First-principles data

HSE06 hybrid DFT gives a $\mathrm{Vac_{V}}^{0}$ center in Ti$_3$VN$_4$ in Cmmm, orthorhombic (32-atom simulation cell, with respect to the elemental phases) (remark: doubtful: it includes the strain energy of another functional's geometry) a ΔE$_f$ of 1.59 eV.
HSE06 hybrid DFT predicts that a $\mathrm{V_{Ge}}^{0}$ center in TiGeO$_4$ in I4$_1$md, tetragonal (48-atom simulation cell, with respect to the elemental phases) (remark: doubtful: it includes the strain energy of another functional's geometry) has a ΔE$_f$ of 12.47 eV.
TASK predicts that Sr$_2$SnSb$_2$ in Cmc2$_1$, orthorhombic has a computed E$_g$ of 0.76 eV.
HSE06 hybrid DFT gives the CaPd$_4$Bi$_2$(100) surface in P4$_2$/mnm, tetragonal (4.0-Å-thick slab) a near-Fermi-level density of states (DOS, window half-width ≈ 0.2 eV) of 0.510 states/eV per atom.
r2SCAN meta-GGA gives a $\mathrm{Zn_{Co}}$ center (site 2 of 2) in NbWIr$_3$Co$_3$ in Amm2, orthorhombic (1 in every 12 substituted) a near-Fermi-level density of states (DOS, window half-width ≈ 0.4 eV) of 0.512 states/eV per atom, a spin polarization near E$_F$ of -9.57 %, a M$_{tot}$ per cell of 10.26 μ_B and a maximum site-projected spin moment of 1.371 μ_B.
HSE06 hybrid DFT gives a $\mathrm{V_{Rh}}^{0}$ center (site 2 of 4) in Ca$_2$ScRh$_7$P$_3$ in I$\bar{4}$m2, tetragonal (26 atoms/cell) a near-Fermi-level density of states (DOS, window half-width ≈ 0.4 eV) of 0.449 states/eV per atom.
r2SCAN meta-GGA gives the Ti$_3$CoPd$_2$(110) surface in P4/mmm, tetragonal (7.9-Å-thick slab) a magnetic moment per atom of 0.32 μB/atom.
DFT (PBEsol) predicts that Ni3AgC in Pm-3m has a mean atomic volume of 10.8 Å3/atom.
r2SCAN meta-GGA gives a $\mathrm{V_{Ti}}^{0}$ center (site 1 of 3) in Hf$_2$Ti$_3$Nb$_3$C$_4$ in P3m1, trigonal (48 atoms/cell) a mean outward displacement of first-shell atoms from the defect site of 0.055 Å and a maximum atomic displacement in the host lattice of 0.089 Å.
mBEEF gives I substituting for S (site 1 of 2) in Ge4SSe3 in Pm (1 in 4) a computed width of the largest electronic gap close to E$_F$ of 0.903 eV and a computed gap between the highest occupied and lowest unoccupied levels of 0.000 eV. In experiments on GeS0.25Se0.75 (alloy, Pnma), the band gap is 1.27 eV (nanostructure, diffuse reflectance).
SevenNet-l3i5 (machine-learned potential) predicts that rutile HfO2 in P42/mnm has a bulk modulus B$_0$ of 214 GPa. As measured, HfO2 (PbCl2 type, Pnma) has a bulk modulus of 340 GPa.
GAM gives Ru4Pd2Ni2Si7Ge in Cm (remark: doubtful: it includes the strain energy of another functional's geometry) a formation energy from the elements of -0.62 eV atom⁻¹.